DFT results

formula, space group, theory, theoretical band gap Eg [eV], measured
Y(NO3)3, P21/c, DFT-HSE06, 5.37, -
RbSrF3, R3c, DFT-HSE06, 8.29, -
Fe3MnTi2, P63/mmc, DFT-r2SCAN, 0.00, -
BaGe2P2, P42mc, DFT-r2SCAN, 0.87, -
PtLiH3, Cmcm, DFT-HSE06, 0.00, -
Lu2MgTe4, Fd-3m, G0W0 with spin-orbit coupling, 1.70, -
Y2CTe, P63/mmc, DFT-HSE06, 0.00, -
SnBeAg2Te4, I-42m, HSEsol, 0.30, -
digallium pentatelluride, I4/m, DFT-HSE06, 1.51, "Ga2Te5 (I4/m): smallest direct gap = 1.36 eV (film, optical absorption corrected for scattering)"
YInSe3, R3m, DFT-HSE06, 1.49, -
MgAs2, Pna21, DFT-HSE06, 1.78, -
zincblende boron phosphide, F-43m, r2SCAN+U+rVV10, 1.38, band gap = 2.0 eV (300 K)
Chevrel-phase Mo6SrSe8, -, DFT-r2SCAN, 0.00, -
SrAlIO6, P312, DFT-HSE06, 4.85, -
VZrSi, P4/nmm, DFT-r2SCAN, 0.00, -
CdHg2Te2S, Cmc21, r2SCAN+rVV10, 0.21, -
Ba5As2O2, Ima2, DFT-HSE06, 1.74, -
CaBa2P2, Ibam, DFT-HSE06, 1.15, -
Ag2CdBr4, Cmmm, DFT-HSE06, 2.29, -
V7O13, P-1, DFT-HSE06, 1.31, -
Ga2ZnGeAs4, I-42m, DFT-r2SCAN, 0.77, -
As4S3, Pnma, HSE06+D3, 2.50, -
paraelectric barium aluminate, -, DFT-HSE06, 5.61, BaAl2O4 (P63): band gap = 5.8 eV (approximate)
FeMg3O4, I4/mcm, r2SCAN+U, 2.80, -